## Mg3Al14O24 (#8)
r2SCAN results
shear modulus: 111 GPa
Young's modulus: 281 GPa

## RbAu4Zn4 (#87)
r2SCAN results
calculated band gap: 0.00 eV

## cubic SrNbO3(2 1 1) surface
r2SCAN results
work function: 2.93 eV

## Y2SeS2 (#62)
vdW-DF-cx results
volume: 21.9 Å³/atom

## K2SnO3 (#62)
r2SCAN results
volume: 17.4 Å³/atom
experimental value: volume = 17.66 Å³/atom (diffraction)

## SbAsTe3 (R3m)
HSE06+D3 results
remark: without spin-orbit coupling
calculated band gap: 0.25 eV

## GaAl2P3 (#156), pair: Al Ga
a learned potential, in random cells that it relaxed and DFT didn't results
ordering energy by a learned potential, in cells that it relaxed and DFT didn't: 0.0 meV per atom

## Zr4NiCu(1 1 1) surface (#97), spin-restricted
r2SCAN results
surface energy: 1.88 J/m2

## NaZn4Sb3 (P63/mmc), (10-10) surface
r2SCAN+rVV10 results
surface energy: 0.47 J/m2

## FeCo7 (#225)
r2SCAN results
volume: 10.9 Å³/atom

## Sc5SiSe4 (#87)
r2SCAN results
width of the hyperbolic range of photon energy: 0.00 eV
chroma C*: 5
lightness L*: 62
redness a*: -5
yellowness b*: -1
least plasma energy over polarisations: 3.70 eV

## antiperovskite Sc3InC
r2SCAN results
formation energy: -0.81 eV/atom

## Ra2Ta2O7 (Cmcm)
r2SCANh results
calculated least direct gap: 4.29 eV
calculated band gap with spin-orbit coupling: 4.15 eV
density: 9.25 g/cm³
energy above competing phases: 32 meV/atom

## Tb3CuGa3 (#12)
r2SCAN results
shear modulus: 46 GPa
Young's modulus: 115 GPa

## MgZn4Te5 (P3m1), start: r²SCAN
G0W0@r2SCAN results
least direct gap by G0W0 from r2SCAN: 2.49 eV
excess of the least direct gap over the band gap by G0W0 from r2SCAN: 0.00 eV

## rock salt ScBi, gap: HSE06, wavelength: 365, period: 100, width: 30, height: 150
an index that was given by hand results
remark: with an index that was given by hand
wire-grid extinction ratio at 365 nm: 31.9 dB
wire-grid transmittance at 365 nm: 68 %
film's refractive index n at 365 nm: 2.35
film's extinction coefficient k at 365 nm: 3.24

## RbK2Au3P2 (R-3m)
HSE06 results
calculated least direct gap: 1.66 eV

## BaSr3Ti4O12 (P4/mmm)
r2SCAN+rVV10 results
formation energy: -3.52 eV/atom

## SmFe2Co2B (Cmm2)
r2SCAN results
remark: 4f moments left out
largest atomic moment: 2.90 μB
magnetisation: 0.00 T
size of the spin polarisation at Fermi level: 0.00 %
lead of parallel spins over the best other order: -14 meV per magnetic atom
experimental value: SmFe2Co2B (CeCo4B type, P6/mmm): saturation magnetisation = 0.891 T (4.2 K)

## Ba3Sc2O5Cl2 (I4/mmm)
HSE06+D3 results
volume: 17.5 Å³/atom

## SrPd5Ge2 (Immm)
r2SCAN results
shear modulus: 43 GPa
Young's modulus: 114 GPa

## SrCaSn (Pnma)
r2SCAN results
density: 3.90 g/cm³
energy above competing phases: -36 meV/atom
cohesive energy: 3.18 eV/atom

## Y2Pd3Sn5 (#36)
r2SCAN results
shear modulus: 32 GPa
Young's modulus: 86 GPa

## MnFe3Al4 (#123)
r2SCAN results
shear modulus: 72 GPa
Young's modulus: 181 GPa